DFT results

ordered Hg<sub>0.5</sub>Zn<sub>0.5</sub>Se<sub>0.5</sub>Te<sub>0.5</sub> in P2, #3, -3% biaxial strain in the (001) plane
functional: MACE-MPA-0 (machine-learned potential)
volume per atom: 26.4 A^3/atom

Mn2FeNbO6 in R3
functional: PBEsol
remark: not the ground state
volume per atom: 10.4 A^3/atom

MoReS3Se in Pmm2
functional: rev-vdW-DF2
volume per atom: 18.2 A^3/atom

CdI2-type PtSe<sub>2</sub>
functional: LDA
volume per atom: 19.2 A^3/atom
experimental value: volume 20.18 Å³/atom (diffraction)

AlBN<sub>2</sub> in Pmm2, #25, at 2 GPa
functional: r²SCAN+D3(BJ)
volume per atom: 11.0 A^3/atom

CdSc<sub>4</sub>Te<sub>7</sub> in P-3m1, #164
functional: rev-vdW-DF2
volume per atom: 29.6 A^3/atom

Se<sub>2</sub>Si in P3<sub>1</sub>21, #152, +1% biaxial strain in the (0001) plane
functional: PET-OMat-S+D3(BJ) (machine-learned potential)
volume per atom: 25.0 A^3/atom
experimental value: unstrained Se2Si (Ibam): volume 28.28 Å³/atom (diffraction)

C<sub>6</sub>PbSi<sub>5</sub> in P3m1, #156
functional: PBEsol
volume per atom: 11.5 A^3/atom

CsCl-type CdSc
functional: PBE
volume per atom: 22.1 A^3/atom

NbO<sub>5</sub>V in Cm, #8, +1.2% biaxial strain in the (010) plane
functional: MACE-MPA-0 (machine-learned potential)
volume per atom: 13.9 A^3/atom

ScAlN2 in P3m1
functional: MACE-MPA-0 (machine-learned potential)
volume per atom: 12.5 A^3/atom

MgSn3Zn2O6 in Pm, -1% biaxial strain in the (001) plane
functional: PBE+D3(BJ)
volume per atom: 15.4 A^3/atom